Task: estimate the AM05 result for TaAs in Immm.
Answer: volume 17.3 Å³ per atom

Task: estimate the SevenNet-0 (machine-learned potential) result for Y2InGe in Amm2.
Answer: lowest optical phonon at the zone centre (negative if imaginary) 58.94 cm⁻¹

Task: estimate the PBEsol result for Ba$_{3}$S$_{2}$Te in P$\bar{3}$m1, no. 164.
Answer: elastic constant C13 30.49 GPa, elastic constant C33 61.27 GPa, elastic constant C44 31.85 GPa, Poisson's ratio (Hill average) 0.265, longitudinal speed of sound in a polycrystal 3.849 km/s and transverse speed of sound in a polycrystal 2.178 km/s

Task: estimate the r²SCAN result for Co$_{2}$PtNiAlSi in I2$_{1}$2$_{1}$2$_{1}$, no. 24 ((100) biaxial strain, ε = -1%).
Answer: density of states within about 0.4 eV of the Fermi level 0.822 states/eV per atom, energy relative to the unstrained cell 2.329 meV/atom and mean in-plane stress, positive in tension -2.830 GPa

Q: What does HSE06 give for Cu$_{2}$AuBiSe$_{4}$ in I$\bar{4}$2m, no. 121?
A: The density of states within about 0.4 eV of the Fermi level is 0.308 states/eV per atom.

Task: estimate the PBEsol result for SrFeCoSi$_{2}$ in I$\bar{4}$m2, no. 119 ((001) biaxial strain, ε = +0.75%).
Answer: volume 16.2 Å³ per atom

Task: estimate the BEEF-vdW result for MnAu4 in C2/m (remark: not the ground state).
Answer: net moment 0.00 μB per atom
Experimentally, MnAu4 (Ni4Mo type, I4/m) has a saturation moment per atom of 0.83 μB (0 K, ordered state).

Task: estimate the PBEsol result for SnSi$_{2}$Ge$_{3}$ in I$\bar{4}$m2, no. 119.
Answer: elastic constant C44 55.24 GPa, Poisson's ratio (Hill average) 0.229, Vickers hardness (empirical estimate) 6.977 GPa, longitudinal speed of sound in a polycrystal 5.327 km/s, transverse speed of sound in a polycrystal 3.159 km/s and elastic Debye temperature 363.8 K

Q: What does PBEsol give for LiCuGa$_{2}$SeS$_{3}$ in Cm, no. 8 (remark: doubtful)?
A: The static permittivity is 9.8.

Q: What does PBEsol give for CaLuRh$_{2}$ in P4/mmm, no. 123?
A: The elastic constant C44 is 42.93 GPa, the Drude plasma energy (mean over directions) is 5.655 eV, the Drude plasma energy (in the basal plane) is 5.767 eV, the Drude plasma energy (along c) is 5.422 eV, the resistivity times mean free path, ρλ (mean over directions) is 13.14 10⁻¹⁶ Ω m² and the resistivity times mean free path, ρλ (in the basal plane) is 12.67 10⁻¹⁶ Ω m².

Task: estimate the PBEsol result for RbInO$_{2}$ in R$\bar{3}$m, no. 166 (ε_[0001] = +3%, uniaxial).
Answer: volume 15.6 Å³ per atom

Q: What does r2SCAN+D3(BJ) give for ordered Ag$_{2}$Te$_{0.5}$Se$_{0.5}$ in P4mm, no. 99?
A: The volume is 24.9 Å³ per atom.

Task: estimate the BLYP result for fct CoPt (ε = +2.4% along [110], all other strain components zero).
Answer: net moment 1.16 μB per atom
In experiments on unstrained CoPt (P4/mmm), the net moment is 1.2 μB/atom.

Q: What does LDA give for LiScSSe in P3m1, no. 156 (remark: doubtful: it includes the strain energy of another functional's geometry)?
A: The energy of formation is -1.75 eV per atom.

Q: What does PET-OMat-S (machine-learned potential) give for In$_{4}$GaAsSb$_{4}$ in R3m, no. 160?
A: The lowest optical phonon at the zone centre (negative if imaginary) is 21.47 cm⁻¹.

Task: estimate the r²SCAN result for Zr$_{4}$ZnSn in I422, no. 97.
Answer: energy of formation -0.36 eV per atom